Computed values

crystal; space group; case; theory; remark; result; measured
In3BAs3Sb; Pm; -; PBEsol; without LO-TO splitting; highest phonon wavenumber at q = 0 (without LO–TO splitting) 507 cm^-1; -
MgZn3Te4; P3m1; -; BLYP; -; calculated smallest valence-to-conduction band gap at the same k-point 0.881 eV; MgZn3Te4 (alloy, F-43m): band gap = 2.4 eV (UV-vis-NIR transmittance)
D019 Co3W; P63/mmc; (10-10) plane strained biaxially by +1.5%; PBEsol; -; "density of electronic states g(E) within roughly 0.2 eV on either side of the Fermi level 0.745 states/eV per atom; electron spin polarization in an energy window around E_F -4.16 %; largest local spin magnetic moment μ_spin 0.350 μ_B; elastic strain energy 8.818 meV/atom; average in-plane stress (tensile positive) 8.437 GPa"; -
Sr2AuO4; I4/mmm; -; LDA; without LO-TO splitting; highest phonon wavenumber at q = 0 (without LO–TO splitting) 706 cm^-1; -
AgGaSTe; I212121; -; HSE06; -; calculated band gap E_g 1.55 eV; -
ordered AgTe0.25S1.75; P1; -; r2SCAN; -; total (electronic + ionic) dielectric constant 11.7; -
Ta2GeC; R3m; -; PBEsol; without LO-TO splitting; highest phonon wavenumber at q = 0 (without LO–TO splitting) 650 cm^-1; -
Hg6ZnTe7; R3m; -; r2SCAN+D4; doubtful: it includes the strain energy of another functional's geometry; formation energy -0.22 eV atom⁻¹; -
TiNbSi; P-62m; -; PET-OMat-S (machine-learned potential); -; V/N 16.0 A^3/atom; -
CuBiSeO; P4/nmm; at a pressure of 12 GPa; PBEsol; -; "lattice constant a 3.816 Å; c-axis lattice parameter 8.341 Å; crystallographic density D_x 10.05 g cm⁻³; average nearest-neighbor distance ⟨d_NN⟩ 2.352 Å; shortest Se–X distance (X in the first shell) 2.422 Å; maximum first-shell bond length around selenium 2.422 Å"; "CuBiSeO (P4/nmm) at ambient pressure: density = 8.9 g/cm³ (298 K, theoretical density from cell); CuBiSeO (ZrCuSiAs-type tetragonal, P4/nmm) at ambient pressure: a = 3.921, c = 8.913 Å (powder, XRD refinement)"
Ba6Bi3IBr2; C2/m; -; SevenNet-l3i5 (machine-learned potential); without LO-TO splitting; highest phonon wavenumber at q = 0 (without LO–TO splitting) 94 cm^-1; -
Zn2MgSTeSe; C2; -; PBEsol+D3; doubtful: it includes the strain energy of another functional's geometry; formation energy -0.77 eV atom⁻¹; -